First-principles data

When HfZrGe2As2 (P4mm) is calculated with r²SCAN, the cell length a is 3.669 Å, the lattice parameter c is 8.312 Å, the D_calc is 8.380 g/cm³ and the average distance from each atom to its closest neighbor is 2.702 Å.
We ran r2SCAN+D3(BJ) on 6R-TaSe2 and found that its cell length a is 3.466 Å, its lattice parameter c is 37.88 Å, its D_calc is 8.569 g/cm³, its average distance from each atom to its closest neighbor is 2.590 Å, its d_min(Se–first shell) is 2.586 Å and its longest Se–X distance (X = first-shell neighbor) is 2.595 Å. Measurements on it find a = 3.46, c = 37.9 Å (6R, phase reported at Ta excess x 0.03-0.25). Measurements on TaSe2 (α) find a density of 8.6 g/cm³.
When tetragonal Ta2TiWCo8 (P-4m2, no. 115) is calculated with r²SCAN, the cell length a is 4.748 Å, the lattice parameter c is 6.709 Å, the D_calc is 11.70 g/cm³, the average distance from each atom to its closest neighbor is 2.491 Å, the d_min(Co–first shell) is 2.361 Å and the longest Co–X distance (X = first-shell neighbor) is 2.387 Å.
When tetragonal Fe3Co3Pd2 (P4mm, no. 99) (9 GPa) is calculated with GGA-PBEsol, the cell length a is 2.738 Å, the lattice parameter c is 12.23 Å, the D_calc is 10.09 g/cm³, the average distance from each atom to its closest neighbor is 2.419 Å, the d_min(Fe–first shell) is 2.339 Å and the longest Fe–X distance (X = first-shell neighbor) is 2.815 Å.
We ran r²SCAN on cubic Y4P3Bi (Pm-3m, no. 221) (2 GPa) and found that its cell length a is 5.811 Å, its D_calc is 5.564 g/cm³, its average distance from each atom to its closest neighbor is 2.905 Å, its d_min(Bi–first shell) is 2.905 Å, its longest Bi–X distance (X = first-shell neighbor) is 2.905 Å and its ΔV/V is -2.389 %.
When rhombohedral Ca2RuAgO6 (R3, no. 146) is calculated with GGA-PBEsol, the cell length a is 5.592 Å, the lattice parameter c is 13.81 Å, the D_calc is 5.128 g/cm³ and the average distance from each atom to its closest neighbor is 2.010 Å.
When Mg4SSe3 (Amm2) (+2.4% biaxial strain in the (001) plane) is calculated with HSE, the cell length a is 4.251 Å, the lattice parameter b is 8.507 Å, the lattice parameter c is 11.33 Å, the D_calc is 2.968 g/cm³, the average distance from each atom to its closest neighbor is 2.526 Å and the d_min(Se–first shell) is 2.561 Å.
When orthorhombic TiNbMoCu (Pmmm, no. 47) ((001)-plane biaxial strain: +0.5%) is calculated with r²SCAN, the cell length a is 3.250 Å, the lattice parameter b is 5.996 Å, the lattice parameter c is 12.80 Å, the D_calc is 7.997 g/cm³, the average distance from each atom to its closest neighbor is 2.714 Å and the d_min(Ti–first shell) is 2.686 Å.
We ran r²SCAN on cubic ScPt2Al (Fm-3m, no. 225) and found that its cell length a is 6.351 Å, its D_calc is 11.98 g/cm³ and its average distance from each atom to its closest neighbor is 2.750 Å.
We ran r²SCAN on orthorhombic BaPbNCl (Pmm2, no. 25) (1.5 GPa) and found that its cell length a is 3.750 Å, its lattice parameter b is 5.628 Å, its lattice parameter c is 4.980 Å, its D_calc is 6.225 g/cm³, its average distance from each atom to its closest neighbor is 2.593 Å and its d_min(Pb–first shell) is 2.312 Å.
We ran GGA-PBEsol on monoclinic HgGeTe (C2/m, no. 12) (1 GPa) and found that its cell length a is 19.04 Å, its lattice parameter b is 3.994 Å, its lattice parameter c is 4.366 Å, its D_calc is 8.020 g/cm³, its average distance from each atom to its closest neighbor is 2.818 Å and its d_min(Hg–first shell) is 2.882 Å.
When orthorhombic Mn3AlB4 (Pmmm, no. 47) ((001)-plane biaxial strain: -2%) is calculated with GGA-PBEsol, the cell length a is 2.739 Å, the lattice parameter b is 2.859 Å, the lattice parameter c is 8.229 Å, the D_calc is 6.057 g/cm³, the average distance from each atom to its closest neighbor is 1.938 Å and the d_min(B–first shell) is 1.716 Å.
We ran r²SCAN on monoclinic ordered Cd0.4Hg0.6Se0.4Te0.2S0.4 (Pm, no. 6) (3 GPa) and found that its cell length a is 7.400 Å, its lattice parameter b is 4.272 Å, its lattice parameter c is 17.45 Å, its D_calc is 7.148 g/cm³, its average distance from each atom to its closest neighbor is 2.555 Å and its d_min(Te–first shell) is 2.730 Å.
We ran r²SCAN on orthorhombic AgIn5 (Cmmm, no. 65) and found that its cell length a is 4.547 Å, its lattice parameter b is 14.06 Å, its lattice parameter c is 4.560 Å, its D_calc is 7.771 g/cm³ and its average distance from each atom to its closest neighbor is 3.196 Å.
We ran HSE06+D3 on C3H3BrN2O3 (P21/m) (-0.5% biaxial strain in the (001) plane) and found that its cell length a is 6.797 Å, its lattice parameter b is 6.359 Å, its lattice parameter c is 7.050 Å, its D_calc is 2.217 g/cm³, its average distance from each atom to its closest neighbor is 1.270 Å and its d_min(N–first shell) is 1.221 Å.
When Ag2PdO2 (Immm) (-1% biaxial strain in the (010) plane) is calculated with r²SCAN, the cell length a is 2.984 Å, the lattice parameter b is 4.593 Å, the lattice parameter c is 9.837 Å, the D_calc is 8.725 g/cm³, the average distance from each atom to its closest neighbor is 2.144 Å and the d_min(Ag–first shell) is 2.296 Å. In experiments on Ag2PdO2 (Immm), a = 3.008 Å (X-ray powder diffraction, on the paper's own axes).